Computed values

compound; symmetry; case; method; remark; formation energy [eV per atom]; experimental value
orthorhombic La3Pd4Si4 (lanthanum palladium silicide); Immm, No. 71; -; r2SCAN+SOC; doubtful: it includes the strain energy of another functional's geometry; -0.99; -
tetragonal intermetallic IrCuZnGa; I-4m2, No. 119; -; DFT-PBEsol; -; -0.24; -
tetragonal Ca2Ni4AgSb3 (calcium nickel silver antimonide); P-4m2, No. 115; -; MS1; doubtful: it includes the strain energy of another functional's geometry; -0.46; -
rhombohedral CuAlS2 (copper aluminum sulfide); R3m, No. 160; -; DFT-PBEsol; -; -0.73; -
tetragonal AgScTe2 (silver scandium telluride); I-42d, No. 122; -; DFT-r2SCAN; -; -0.80; -
Sr2HfPtO6; C2/m; -; SOGGA; doubtful: it includes the strain energy of another functional's geometry; -2.53; -
orthorhombic CsSnI2Br; Pmmm, No. 47; P21/m before relaxation; MACE-MPA-0 (machine-learned potential); -; -1.16; -
orthorhombic intermetallic Hf2TiBi; Cmcm, No. 63; -; SOGGA11; -; -0.22; -
Cd5SSeTe3; R3m; R3m order with 21% unlike pairs; TM; doubtful: it includes the strain energy of another functional's geometry; -0.39; -
triclinic Li2Ba7Sn2P12O40; P-1, No. 2; -; MACE-MPA-0 (machine-learned potential); -; -2.69; -
rhombohedral CdBi2S4 (cadmium bismuth sulfide); R-3m, No. 166; -; rev-vdW-DF2; -; -0.53; -
trigonal Sc4Sb2BiP; P-3m1, No. 164; -; DFT-r2SCAN; -; -1.18; -
tetragonal intermetallic Rh8Ni; I4/mmm, No. 139; -; DFT-r2SCAN; doubtful: it includes the strain energy of another functional's geometry; 0.04; -
CsScTe2; Ama2; -; DFT-PBEsol; -; -1.10; -
TaW3Co8; P-4m2; -; optB86b-vdW; doubtful: it includes the strain energy of another functional's geometry; -0.06; -
monoclinic Pb2MgZnS4 (lead magnesium zinc sulfide); Pm, No. 6; -; DFT-PBEsol; -; -0.72; -
Fe7Ni2; P-3m1; -; DFT-HSE06; doubtful: it includes the strain energy of another functional's geometry; -0.07; -
monoclinic Nb2Pt2S6TeSe; Cm, No. 8; -; DFT-r2SCAN; doubtful: it includes the strain energy of another functional's geometry; -0.67; -
monoclinic intermetallic La3Cu2Zn4; C2/m, No. 12; -; DFT-PBEsol; -; -0.27; -
tetragonal intermetallic V7Cr; I4/mmm, No. 139; -; DFT-HSE06; -; 0.11; -
tetragonal intermetallic Ni2CuAl; P4/mmm, No. 123; -; mBEEF; -; -0.46; Ni2CuAl (alloy, Pm-3m): formation enthalpy = -155.6 kJ/mol (high-temperature direct reaction calorimetry)
Sn3Ge12Pb; P3m1; -; DFT-r2SCAN; -; 0.10; -
orthorhombic CdHg3S3Se; Amm2, No. 38; -; DFT-PBEsol; -; -0.28; -
Ti5GeSi2; I4/mcm; -; AM05; doubtful: it includes the strain energy of another functional's geometry; -0.80; -
tetragonal ScMnGe (scandium manganese germanide); I4/mmm, No. 139; -; SevenNet-l3i5 (machine-learned potential); -; -0.58; -
Cs2BaF4; I4/mmm; -; mBEEF; -; -3.39; -
orthorhombic BaCaHgAs2 (barium calcium mercury arsenide); Cmc2_1, No. 36; -; PET-MAD-S 1.6 (machine-learned potential); -; -1.08; -
tetragonal Li2MgCuF6 (lithium magnesium copper fluoride); P4/mmm, No. 123; -; r2SCAN+D4; doubtful: it includes the strain energy of another functional's geometry; -2.76; -
Ta3Ru4Zn; R-3m; -; DFT-r2SCAN; -; -0.47; -
tetragonal intermetallic Pd3InSn2; P4mm, No. 99; -; SCAN+rVV10; doubtful: it includes the strain energy of another functional's geometry; -0.40; -
rhombohedral PdNi3GeSi3; R3, No. 146; -; r2SCAN-L; -; -0.16; -
tetragonal Ba2Au5Sb2P; P-4m2, No. 115; -; DFT-PBEsol; -; -0.48; -